Calculated properties

[DFT (PBEsol)] PtNiAl2 (space group P4/mmm), +2.25% shear strain between [010] and [001]: frequency of the lowest Γ-point optical mode (negative values denote imaginary frequencies) = 109.2 cm^-1
[PW91] face-centered cubic Pd: C44 = 61.67 GPa, Poisson's ratio (Voigt–Reuss–Hill average) = 0.385, polycrystalline longitudinal elastic wave velocity v_l = 4.417 km/s, isotropic aggregate V_S = 1.908 km/s, Debye temperature from elastic constants = 258.2 K [observed: C44 71.37 GPa (single crystal, 293 K, ultrasonic), Poisson's ratio 0.375, longitudinal speed of sound 4.599 km/s (298 K, quasi-isotropic), transverse speed of sound 1.958 km/s (298 K, quasi-isotropic), Debye temperature 270 K (resistivity, Bloch-Grüneisen fit, high-temperature value (theta/3 to theta))]
[MACE-MPA-0 (machine-learned potential)] HfSnSi2O8 (space group Pmmm, #47): V/N = 10.5 Å³/atom
[MACE-MPA-0+D3(BJ) (machine-learned potential)] ZrPb2GeO6 (space group Pmm2, #25): V/N = 14.1 Å³/atom
[PBE+D3(BJ)] TaBiSe4 (space group Cm, #8): lattice parameter a = 12.43 Å, b lattice parameter = 3.620 Å, unit-cell edge length c = 6.777 Å, mass density = 7.816 g/cm^3, average nearest-neighbor distance ⟨d_NN⟩ = 2.626 Å, cell angle beta (conventional cell) = 100.5 deg
[DFT (r2SCAN)] NbSSe, sheet, +1.5% biaxial strain in its plane (remark: doubtful): vacuum work function = 5.83 eV
[PBEsol+U] ZnMg5O6 (space group C2/m, #12), shear strain of +3% between the [001] and [010] directions: total energy per atom referenced to zero strain = 2.397 meV atom⁻¹, shear stress component = 2.753 GPa
[MACE-MPA-0 (machine-learned potential)] GaMn3N (space group P4/mmm, #123), +3% (001) biaxial strain (remark: not the ground state): V/N = 11.5 Å³/atom [observed: unstrained GaMn3N (Pm-3m): volume 11.85 Å³/atom (diffraction)]
[GW (G0W0 from PBE)] zinc-blende BeO: calculated energy gap = 9.36 eV [observed: BeO (P63mc): band gap 10.5 eV (300 K, average over anisotropy)]
[DFT (PBE)] Ag3KSe2 (space group C2/m, #12), +0.8% (010) biaxial strain (remark: doubtful): density of states within about 0.4 eV of the Fermi energy = 0.050 states/eV per atom
[Tersoff (force field)] high quartz (SiO2), +2.4% (10-10) biaxial strain: total energy per atom referenced to zero strain = 7.717 meV atom⁻¹, mean biaxial stress (tension positive) = 3.613 GPa
[DFT (r2SCAN)] SnCsClIBr (space group P4/mmm, #123): electron effective mass m* = 0.10 m_e
[DFT (PBE)] NbZr3N4 (space group Pm-3m, #221): B_0 = 262 GPa
[DFT (r2SCAN)] Sn3TaSe8, freestanding sheet, biaxially strained in plane by +3%: average nearest-neighbor distance ⟨d_NN⟩ = 2.668 Å, height difference Δz between the highest and lowest atoms = 3.045 Å, smallest first-neighbour distance of tin = 2.713 Å, longest center-to-vertex distance in the Sn coordination polyhedron = 2.789 Å
[DFT (PBEsol)] HfAl2MgO6 (space group P4/mmm, #123): calculated smallest direct gap = 2.960 eV
[DFT (PBE)] YSc2AlN4 (space group Cmme): V/N = 11.8 Å³/atom
[DFT (PBEsol)] MgGaAlSe4 (space group I-4) (remark: without LO-TO splitting): highest Γ-point phonon frequency = 363 cm^-1
[rev-vdW-DF2] Mg2Zn2SSeTe2 (space group P4mm): ΔH_f = -0.70 eV/atom
[DFT (PBEsol)] NiSe (space group Fm-3m, #225), pressure: 3 GPa: lattice parameter a = 4.868 Å, mass density = 7.925 g/cm^3, average nearest-neighbor distance ⟨d_NN⟩ = 2.434 Å, mean distance between the nickel site and the 6 closest atoms = 2.434 Å [observed: NiSe (phase not stated) at ambient pressure: density 7.2 g/cm³ (300 K)]
[DFT (PBEsol)] Hf3Sr2BaO9 (space group P-3m1, #164): calculated energy gap = 3.56 eV
[DFT (PBEsol)] ordered MoSe0.5S1.5, freestanding sheet, uniaxial strain ε_xx = +1.6%, x ∥ shortest lattice vector: calculated energy gap = 1.65 eV
[DFT (PBE)] ordered HgSe0.5Te0.5 (space group P3m1, #156): ΔH_f = -0.16 eV/atom
[DFT (PBEsol)] InSb3Se2Te4 (space group Cm): ΔH_f = -0.20 eV/atom
[PET-OMat-S (machine-learned potential)] FeCo2Ni (space group P-6m2): Voigt–Reuss–Hill shear modulus = 80.07 GPa, E_Hill = 203.9 GPa, C11 = 301.5 GPa, C12 = 145.5 GPa, C13 = 61.77 GPa, C33 = 239.2 GPa